rhombohedral ScCsSe<sub>2</sub> in R-3m, #166 by AM05+U => calculated E<sub>g</sub> (direct) 1.948 eV
monoclinic S in P2<sub>1</sub>/c, #14 by r²SCAN+D3(BJ) => volume per atom 24.3 Å3/atom; vs experimental value: volume = 24.41 Å³/atom (diffraction)
Ca2I3Br in P-3m1 by PET-MAD-S 1.6 (machine-learned potential) => volume per atom 35.6 Å3/atom
SnGaCl5 in Immm by GGA-PBEsol => volume per atom 27.5 Å3/atom
Pb2ZrO4 in I4/mmm, at 12 GPa by TPSS => volume per atom 14.6 Å3/atom
V2Ir3Cd in P4/mmm by PET-OMAD-S (machine-learned potential) => enthalpy of formation -0.33 eV atom⁻¹
cubic HgSnBi<sub>2</sub> in Pm-3m, #221 by HSE (remark: doubtful: it includes the strain energy of another functional's geometry) => energy relative to the Fm-3m ordering 3.298 meV atom⁻¹
orthorhombic ordered Mo<sub>2</sub>Si<sub>0.5</sub>Ge<sub>0.5</sub> in Pmc2<sub>1</sub>, #26 by MACE-MPA-0 (machine-learned potential) => incompressibility 238 GPa
trigonal SrZn<sub>2</sub>Sb<sub>2</sub> in P-3m1, #164, +2.4% uniaxial strain along [1-100], other dimensions held by r²SCAN => density of states within about 0.2 eV of the Fermi energy 0.031 states/eV per atom, ΔE vs. the undeformed cell 4.064 meV atom⁻¹, applied uniaxial stress (σ > 0 for tension) 2.151 GPa
In2O2ClBr in Pmm2, on the lattice of Tl2O2ClBr by vdW-DF-C09 (remark: doubtful) => hole effective mass (harmonic mean over directions) 2.117 m_0
α-PbO2-type GeO<sub>2</sub> by GGA-PBEsol => Debye temperature (elastic) 727.9 K; vs experimental value: GeO2 (rutile, P42/mnm): Debye temperature = 773.3 K (293 K, from elastic constants, Hill average of single-crystal elastic constants, ultrasonic pulse)
tetragonal ordered Sr<sub>2.5</sub>Ca<sub>0.5</sub>Cd<sub>2</sub> in P4/mmm, #123, +2% biaxial strain in the (001) plane by SevenNet-0 (machine-learned potential) => ΔE vs. the undeformed cell 2.735 meV atom⁻¹, average in-plane normal stress (+ tensile, − compressive) 0.599 GPa
tetragonal Fe<sub>4</sub>Pt in I4/m, #87, spins parallel by GGA-PBEsol => lattice parameter a 6.521 angstrom, c 2.848 angstrom, crystallographic density D<sub>x</sub> 11.48 g cm⁻³, average nearest-neighbor distance ⟨d<sub>NN</sub>⟩ 2.476 angstrom
NbPt3 in Pmmn, +1% biaxial strain in the (001) plane by r²SCAN => distance from platinum to the furthest atom in its first coordination sphere 2.840 angstrom, out-of-plane strain normal to (001) -0.862 %
C16H8Br2As2O2 in P21/c by HSE06+D3 (remark: doubtful: the cells may differ in a second way, such as a distortion that only some of them made, so their differences needn't come from the stated change) => mean radius of the first coordination shell around the arsenic site 1.883 angstrom
triclinic C<sub>8</sub>H<sub>9</sub>N<sub>3</sub>O<sub>2</sub>Se<sub>2</sub> in P-1, #2, on the lattice of C8H9N3O2S2 by HSE06+D3(BJ) => incompressibility 20 GPa
Hg4ZnSe2Te3 in R3m by MACE-MPA-0 (machine-learned potential) => enthalpy of formation -0.24 eV atom⁻¹
MgLuNi2P2 in P-3m1, on the lattice of MgLaNi2P2 by GGA-PBEsol => average nearest-neighbor distance ⟨d<sub>NN</sub>⟩ 2.467 angstrom, mean distance between the lutetium site and the 14 closest atoms 2.995 angstrom
orthorhombic W<sub>4</sub>Ru<sub>3</sub>Al in Pmmm, #47 by r²SCAN => density of states within about 0.2 eV of the Fermi energy 1.073 states/eV per atom
In2Ga4AlSb7 in R3m by PET-MAD-S 1.6 (machine-learned potential) (remark: without LO-TO splitting) => highest-frequency Γ mode without LO–TO splitting 316 cm⁻¹
La3CuSnS7 in P63 by HSE => elastic tensor component C<sub>33</sub> 61.79 GPa, elastic tensor component C<sub>44</sub> 33.39 GPa, ν<sub>H</sub> 0.290, v<sub>L</sub> (polycrystal) 4.431 km s⁻¹, transverse elastic wave velocity in the polycrystal 2.411 km s⁻¹, Debye temperature (elastic) 279.8 K
Ba6ZrO8 in Fm-3m by GW (G0W0 from HSE06) => calculated E<sub>gap</sub> 4.35 eV
orthorhombic TaFe<sub>2</sub>B in Cmcm, #63 by HSE (remark: doubtful) => volume per atom 11.6 Å3/atom
AlGaB4 in Immm by AM05 => volume per atom 8.8 Å3/atom